Y4HfCN4 [I4/m, No. 87] was studied in GAM, where its calculated band gap equals 0.00 eV. Within DFT-LDA, the (11-20) surface of InAl3As2Sb2 [P3m1] (10.6 Å film) is found to have a calculated band gap of 0.88 eV. Within DFT-LDA, the (001) surface of NiHfAs2 [Pnma] (19.4 Å film) is found to have a calculated band gap of 0.00 eV. the Cs2CaF4 (001) surface [I4/mmm, No. 139] (thickness t = 22.1 Å) was studied in DFT (PBEsol), where its calculated band gap equals 5.50 eV. the Ba2Zn (101) surface [I4/mcm, No. 140] (thickness t = 5.5 Å) was studied in r2SCAN meta-GGA, where its calculated band gap equals 0.00 eV. Within HSE06 hybrid DFT, the NiAgCu4 (10-10) surface [P-3m1, No. 164] (thickness t = 4.5 Å) is found to have a calculated band gap of 0.00 eV. Within HSE12s+SOC, the Cu2HgSiS3Se (010) surface [Cm, No. 8] (thickness t = 15.5 Å) is found to have a calculated band gap of 1.98 eV. Within MS1, the AgCrTe2 (10-10) surface [R-3m, No. 166] (thickness t = 5.7 Å) is found to have a calculated band gap of 0.00 eV. Within HISS, NiTeO4 [Imma] (remark: not the ground state) is found to have a calculated band gap of 3.72 eV. The (110) surface of Zr3TaSi2 [Fmm2] (11.3 Å film) was studied in rMS-RPBEl, where its calculated band gap equals 0.00 eV. Within DFT (PBEsol), BeZn2SeTe2 [P3m1, No. 156] is found to have a calculated band gap of 0.86 eV. Within HSE06 hybrid DFT, a thin (100)-oriented layer of SrTeO4 (roughly 8 angstroms thick) is found to have a calculated band gap of 2.98 eV. Within HISS, CoPt3Se8 [R-3m, No. 166] is found to have a calculated band gap of 0.00 eV. The (010) surface of Ca2Zn3Al [Cm] (8.9 Å film) was studied in HSE06 hybrid DFT, where its calculated band gap equals 0.00 eV. the Mg2CuInS4 (100) surface [I-42m, No. 121] (thickness t = 11.2 Å) was studied in HSEsol, where its calculated band gap equals 2.31 eV. Within HSE03+SOC, the Li2HgHF6 (100) surface [C2/m, No. 12] (thickness t = 8.4 Å) is found to have a calculated band gap of 0.00 eV. the Au3InSb2 (100) surface [I4/mmm, No. 139] (thickness t = 7.9 Å) was studied in DFT (PBEsol), where its calculated band gap equals 0.00 eV. Within DFT (PBEsol), AuGaSe2 [I-42m] is found to have a calculated band gap of 1.26 eV. the Li3AcBi2 (11-20) surface [P-3m1, No. 164] (thickness t = 9.5 Å) was studied in DFT (PBEsol), where its calculated band gap equals 0.62 eV. Within HISS, the TiNi3Zn2 (10-10) surface [P-3m1, No. 164] (thickness t = 10.6 Å) is found to have a calculated band gap of 0.00 eV. Within WC, Ti2TaSi5Ge [P1, No. 1] is found to have a calculated band gap of 0.00 eV. Within DFT (PBEsol), the MnAlGe (100) surface [Pnma, No. 62] (thickness t = 6.2 Å) (remark: doubtful: a missing or small moment may come from starting with too little spin, or none) is found to have a calculated band gap of 0.00 eV. Experimentally, bulk MnAlGe (P4/nmm) has a band gap of 0 eV (metallic, no gap). Within DFT-LDA, SrOs2O6 [P-31m, No. 162] (remark: doubtful: the gap is so narrow that the bands may be crossed or inverted) is found to have a calculated band gap of 0.05 eV. Within r2SCAN+rVV10, the NiVO4 (001) surface [C2/m, No. 12] (thickness t = 18.0 Å) is found to have a calculated band gap of 0.00 eV.